Crystal, Symmetry, System, Functional, Remark, Result, experiment
GaInO3, "R-3, rhombohedral", "(0001) slab, 9.4 Å thin film", GGA-PBE, -, electron affinity 4.6 eV, -
ordered W0.5Mo0.5Se2, "P-6m2, hexagonal", "Nb on the Mo site, biaxial ε∥ = -1.2% on (0001), doping level 1/4", r2SCAN+rVV10, -, theoretical widest gap near the Fermi level 0.838 eV; theoretical gap between filled and empty levels 0.000 eV, "W0.5Mo0.5Se2 (monolayer, P63/mmc): optical gap 1.57 eV (monolayer, 300 K, photoluminescence)"
Sc3In2N5, C2/m, -, r²SCAN, -, volume 12 Å³/atom, -
nickel (Ni), -, "(001) slab, 5.3 Å thin film", LDA, doubtful: it includes the strain energy of another functional's geometry, surface energy 3.1 J/m2, Ni (Fm-3m): mean surface energy 2.28 J/m² (crystal-vapor)
Sb2S3, C2/m, "sheet, 3 layers", PBEsol+D3(BJ), doubtful, electron affinity 4.9 eV, -
ordered Hf0.5Zr0.5S1.5Se0.5, "P3m1, trigonal", "neutral O in an interstitial position, cell size N_atoms = 24", r2SCAN+D3(BJ), -, largest shift of a host atom 0.943 Å, -
KLaTi2O6, "Fm-3m, cubic", -, GW (G₀W₀@PBEsol), -, theoretical band gap 3.0 eV, -
RuFe2, "Fmmm, orthorhombic", "(001) slab, 6.2 Å thin film", GGA-PBE, -, density of states within about 0.2 eV of the Fermi level 1.416 states/eV per atom; spin polarisation near the Fermi level -9.24 %; largest spin moment on one atom 2.799 μB, -
manganese(II) sulfide (MnS), "I-4m2, tetragonal", "Ga on the Mn site, site fraction 1/16", r2SCAN+rVV10, doubtful: it includes the strain energy of another functional's geometry, substitution energy 1.8 eV, -
WSeTe, P-6m2, -, PBE+D3(BJ), -, lattice constant a 3.385 Å; lattice constant c 13.28 Å, -
WSSe, "P-3m1, trigonal", -, r2SCAN+rVV10, doubtful: it includes the strain energy of another functional's geometry, formation energy -0.8 eV/atom, -
Ti5Ge3, "P63/mcm, hexagonal", "neutral Ge self-interstitial, cell size N_atoms = 32", GGA-PBEsol, -, density of states within about 0.4 eV of the Fermi level 0.671 states/eV per atom, -
M'-yttrium tantalate, "P2/c, monoclinic", "neutral Y-site vacancy, 24-atom simulation cell, with respect to the elemental phases", r2SCAN+rVV10, -, formation energy 15.9 eV, -
ordered Sn0.5Ge0.5, "P3m1, trigonal", "neutral Ge-site vacancy (site 3 of 4), supercell of 32 atoms, under germanium-rich conditions", GGA-PBEsol, doubtful: it includes the strain energy of another functional's geometry, formation energy 0.9 eV, -
ordered Sc0.6In0.2Al0.2N, "I4mm, tetragonal", -, PET-OMat-S (machine-learned potential), -, lowest optical phonon at the zone centre (negative if imaginary) -136.2 cm⁻¹, -
HfTa2C3, P-3m1, "neutral Ta-on-Hf antisite, 24-atom cell, from the pure elements", MACE-MPA-0 (machine-learned potential), -, formation energy 0.9 eV, -